Calculated properties

* AlHg2LiSe4 [I-4, No. 82], +3% biaxial strain in the (110) plane: LC-ωPBE+SOC calculated smallest direct gap 5.889 eV
* As2Se3 (arsenic(III) selenide) [R-3m, No. 166], +1.2% biaxial strain in the (0001) plane: HSE06+D3 calculated smallest direct gap 0.826 eV, energy relative to the unstrained structure 2.654 meV/atom, mean in-plane stress σ∥ (positive = tensile) 1.562 GPa [observed: unstrained As2Se3 (phase not stated): smallest direct gap 2.0 eV (single crystal, 300 K, optical absorption)]
* Sn4Sr3BaO12 [P4/mmm, No. 123]: HSE06 calculated smallest direct gap 3.704 eV
* AuRb2Br [R-3m, No. 166], on the lattice of Rb2AuCl: HSE06 calculated smallest direct gap 3.568 eV
* KRb2CsF4 [Imm2, No. 44], on the lattice of CsRb2AgF4: PBE0 calculated smallest direct gap 7.532 eV
* ZnWO4 [P2/c], +2% uniaxial strain along [010], other dimensions held: HSE06 calculated smallest direct gap 4.539 eV, energy relative to the unstrained structure 2.342 meV/atom, uniaxial stress σ (positive in tension) 3.324 GPa
* Sr2CN2F2 [P-3m1, No. 164]: HSE06 calculated smallest direct gap 4.974 eV
* AlBSb2 [P-4m2, No. 115]: r2SCAN0 calculated smallest direct gap 1.552 eV
* SrNaAt3 [P63/mmc, No. 194], at 3 GPa: WC calculated smallest direct gap 1.449 eV
* bromellite (beryllia), +1% biaxial strain in the (10-10) plane: MN12-SX calculated smallest direct gap 9.416 eV [observed: unstrained BeO (wurtzite, P63mc): band gap 10.5 eV (approximate value)]
* ZnMgSrN2 [I4mm, No. 107]: PBEsol (remark: doubtful: the gap is so narrow that the bands may be crossed or inverted) calculated smallest direct gap 0.180 eV
* MgPbSSe [R3m, No. 160]: HSE06 calculated smallest direct gap 1.751 eV
* ZrAg2RbKTe4 [P2, No. 3]: DD-RSH-CAM calculated smallest direct gap 2.599 eV
* Al2Se5 [I4/m, No. 87], +2% uniaxial strain along [100], other dimensions held: GW (G0W0 from HSE06) calculated smallest direct gap 2.920 eV
* Rh2O3(II)-type indium sesquioxide, +0.75% uniaxial strain along [010]: GW (G0W0 from PBE) calculated smallest direct gap 1.827 eV [observed: unstrained In2O3 (Ia-3): optical gap 3.7 eV]
* InB3N4 [Cm, No. 8], +0.5% biaxial strain in the (001) plane: evGW@r2SCAN calculated smallest direct gap 1.990 eV
* MgZn3O4 [Pmmm]: r2SCAN calculated smallest direct gap 2.102 eV [observed: MgZn3O4 (alloy, P63mc): band gap 3.83 eV (film, optical absorption)]
* Rb2TeCl4I2 [I4/mmm, No. 139], at 4.5 GPa: HSE06 calculated smallest direct gap 2.538 eV
* Tl2LaAcSe2S2 [P2/m, No. 10], +0.75% shear strain between [010] and [100]: HSE06 calculated smallest direct gap 2.683 eV
* Ca2LaTaO6 [P21/c]: HSE06 calculated smallest direct gap 5.691 eV
* Ge3Si7 [R3m]: LDA calculated smallest direct gap 1.070 eV
* InScLa2O6 [R-3, No. 148], on the lattice of La2AlInO6: HSE06 calculated smallest direct gap 6.478 eV
* Pb3Sn2S3Se2 [R3m]: r2SCANh+SOC calculated smallest direct gap 0.155 eV
* In2KCsO2 [Cm, No. 8], +2.4% shear strain between [001] and [010]: PBEsol calculated smallest direct gap 1.270 eV